| Crystal | Symmetry | Case | Theory | Compression modulus [GPa] | experimental value |
|---|---|---|---|---|---|
| MgEu2H6 | P-3m1, trigonal | - | DFT-r2SCAN | 52 | - |
| Li2HfMoO4 | I-4m2 | - | DFT-r2SCAN | 163 | - |
| PbFCl-type EuOCl | P4/nmm | - | DFT-r2SCAN | 73 | - |
| AlReW4C6 | R-3m, rhombohedral | no spin | DFT-r2SCAN | 367 | - |
| WNbB | Cmcm, orthorhombic | - | DFT-PBE | 280 | - |
| C15b Be5Au | - | - | DFT-PBE | 140 | - |
| Th2LaH6 | P-3m1, trigonal | - | r²SCAN+rVV10 | 88 | - |
| CaRu2As2 | I4/mmm | - | DFT-r2SCAN | 104 | - |
| GdCuSn | P63mc | - | DFT-r2SCAN | 82 | - |
| Ga2Nb3 | P4/mbm, tetragonal | - | DFT-PBE | 167 | - |
| ReLuB4 | Cmmm, orthorhombic | - | DFT-r2SCAN | 246 | - |
| BaAl2O7B2 | C2, monoclinic | - | DFT-r2SCAN | 42 | - |
| ZrHf2B6 | P63/mmc, hexagonal | - | DFT-r2SCAN | 252 | - |
| beta′-ZnAu | - | - | DFT-r2SCAN | 137 | bulk modulus 138.4 GPa (single crystal, from measured elastic constants) |
| LaCuZn | Pnma | - | DFT-PBE | 57 | - |
| AlMn2RbO6 | Cmcm, orthorhombic | - | r²SCAN+rVV10 | 76 | - |
| Zn3Be2Ni3 | P4/mmm, tetragonal | - | DFT-r2SCAN | 144 | - |
| MoO3 | P-1, triclinic | no spin | r²SCAN+rVV10 | 53 | - |
| FeMoP | Pnma, orthorhombic | - | DFT-r2SCAN | 284 | - |
| AuCuPdLi | P4/nmm, tetragonal | no spin | DFT-r2SCAN | 91 | - |
| SnTi2O6 | P21/c, monoclinic | - | DFT-r2SCAN | 174 | - |
| AlNi4Mn3 | P4/mmm, tetragonal | - | DFT-r2SCAN | 159 | - |
| Ni3LuS4 | Pm-3n, cubic | no spin | DFT-r2SCAN | 117 | - |
| CrNaRbO4 | P3, trigonal | - | DFT-r2SCAN | 34 | - |
| AlLu2Si2 | Immm, orthorhombic | - | DFT-PBE | 92 | - |
| CrFeY3N5 | Imm2, orthorhombic | - | DFT-r2SCAN | 177 | - |
| CoLaGe | P213, cubic | - | DFT-PBE | 85 | - |
| AlCsTe2 | C2/c, monoclinic | - | r²SCAN+rVV10 | 14 | - |
| NiTeO4 | P2/c, monoclinic | - | DFT-r2SCAN | 170 | - |
| KTaP2O8 | R-3, rhombohedral | - | DFT-r2SCAN | 18 | - |
| OsWB | C2/m, monoclinic | - | DFT-r2SCAN | 357 | - |
| ZnNaKTe2 | C2/m, monoclinic | - | DFT-PBE | 18 | - |